First-principles data

Task: estimate the r²SCAN+SOC result for a Pb-on-Ge substitution (Pb$_{Ge}$) in Ti$_2$TaGe (P4/mmm, No. 123) (1 of 8 replaced).
Answer: electronic DOS in a window of about ±0.4 eV centered on the Fermi energy 0.769 states/eV per atom

Q: What does PET-OMat-S (machine-learned potential) give for CoB (Pnma)?
A: The V/N is 7.8 Å³ per atom.
Measurements on CoB (Pnma) find a volume of 7.86 Å³/atom (diffraction).

Task: estimate the r²SCAN+D3(BJ)-ATM result for a C-on-N substitution (C$_{N}$) in AcZn$_2$PN$_4$ (I-42m, No. 121) (1 of 16 replaced).
Answer: substitutional energy 3.06 eV

Task: estimate the DFT (PBEsol) result for Rh2Sn3 (P63/mmc) (remark: without LO-TO splitting).
Answer: ω$_{max}$(Γ) 198 1/cm

Q: What does r2SCAN meta-GGA give for Lu$_2$SbPO$_8$ (P-42m, No. 111)?
A: The ΔE$_f$ is -2.84 eV per atom.

Q: What does HISS give for Mg3TiNi4 (P4/mmm)?
A: The electronic DOS in a window of about ±0.2 eV centered on the Fermi energy is 0.340 states/eV per atom.

Task: estimate the DFT (PBEsol) result for a neutral Si vacancy defect (Va$_{Si}$) (site 1 of 3) in VRu$_4$Si$_3$ (P4/mmm, No. 123) (32-atom cell, chemical potentials of the pure elements).
Answer: E$_{form}$ 0.70 eV

Task: estimate the MACE-MPA-0 (machine-learned potential) result for a (10-10)-oriented surface of MgLaZn (P-62m, No. 189) (19.1 Å thin film).
Answer: surface energy σ 0.89 J/m2

Q: What does MS0 give for a (101)-oriented surface of AgF$_2$ (silver(II) fluoride) (I4/mcm, No. 140) (6.1 Å thin film) (remark: doubtful: it includes the strain energy of another functional's geometry)?
A: The surface energy σ is 0.27 J/m2.

Q: What does mBEEF give for a F-on-O substitution (F$_{O}$) (site 7 of 9) in La$_4$LuScO$_9$ (Cm, No. 8) (1 of 18 replaced)?
A: The total magnetic moment per cell is 0.999 μB and the largest on-site spin moment is 0.241 μB.

Q: What does mBEEF give for a (001)-oriented surface of NiV$_2$O$_6$ (nickel metavanadate) (C2/c, No. 15) (8.0 Å thin film)?
A: The electron affinity (EA) is 6.52 eV.

Q: What does DFT (PBEsol) give for a (110) film of Hf3RuPd2 (about 9 Å thick, with Cu for the outermost Pd)?
A: The electronic DOS in a window of about ±0.2 eV centered on the Fermi energy is 0.852 states/eV per atom.

Task: estimate the BEEF-vdW result for Ni6AuZn5 (P2/m) (remark: doubtful: it includes the strain energy of another functional's geometry).
Answer: ΔE$_f$ -0.17 eV per atom

Task: estimate the DFT (PBEsol) result for Y$_3$Bi$_2$S (P-3m1, No. 164).
Answer: V/N 26.7 Å³ per atom

Q: What does r2SCAN meta-GGA give for an In-on-Cd substitution (In$_{Cd}$) (site 4 of 4) in Cd$_2$ZnS$_2$Te (P3m1, No. 156) (6.25% In doping)?
A: The lattice parameter a is 4.233 Å, the unit-cell parameter c is 20.59 Å, the average nearest-neighbor distance at the 4-coordinate dopant site is 2.608 Å and the relative change in volume per atom is 0.769 %.

Task: estimate the DFT-LDA result for Bi substituting for Sn in CuAlSnSe4 (I-4) (1 in 5).
Answer: theoretical largest spacing between adjacent energy levels near the Fermi level 0.660 eV and theoretical E$_{LUMO}$ − E$_{HOMO}$ 0.000 eV
As measured, undoped CuAlSnSe4 (tetragonal) has a band gap of 1.9 eV.

Q: What does r²SCAN+rVV10 give for a W-on-vanadium substitution (W$_{V}$) in TaNb$_2$VN$_4$ (P-6m2, No. 187) (1 of 4 replaced)?
A: The substitutional energy is 1.33 eV.

Task: estimate the DFT (PBEsol) result for a (110)-oriented surface of YSc$_4$ (I4/m, No. 87) (10.4 Å thin film).
Answer: electronic DOS in a window of about ±0.2 eV centered on the Fermi energy 1.957 states/eV per atom

Q: What does HSE06 hybrid DFT give for a (010)-oriented surface of LaAuS$_2$ (C2/m, No. 12) (4.6 Å thin film)?
A: The theoretical smallest direct gap is 3.318 eV.

Task: estimate the TASK result for Cu substituting for Ge in MnGaGe (P4/nmm) (1 in 8).
Answer: electronic DOS in a window of about ±0.4 eV centered on the Fermi energy 0.390 states/eV per atom, spin polarisation of the electronic states near the Fermi level -27.46 % and largest on-site spin moment 3.363 μB

Q: What does r²SCAN+SOC give for the (11-20) surface of Ir (R-3m) (10.8 Å film)?
A: The E$_{vac}$ − E$_F$ is 4.94 eV.
Experiment gives Ir (A1 (fcc), Fm-3m) a work function of 5.03 eV (thermionic emission).

Task: estimate the PBEsol+DMFT result for neutral Hf on the Nb site (Hf$_{Nb}$) (site 1 of 2) in HfNb$_2$VN$_4$ (P3m1, No. 156) (32-atom simulation cell).
Answer: maximum long-time d-shell magnetic moment in the paramagnetic phase 0.180 μB and largest equal-time local magnetic moment of any d shell 1.726 μB

Q: What does HSE06 hybrid DFT give for a (010)-oriented surface of TaWMo$_2$ (Imm2, No. 44) (4.5 Å thin film)?
A: The theoretical band gap is 0.00 eV.

Q: What does DFT (PBEsol) give for La$_4$Ga$_2$Al (R-3m, No. 166)?
A: The V/N is 27.9 Å³ per atom.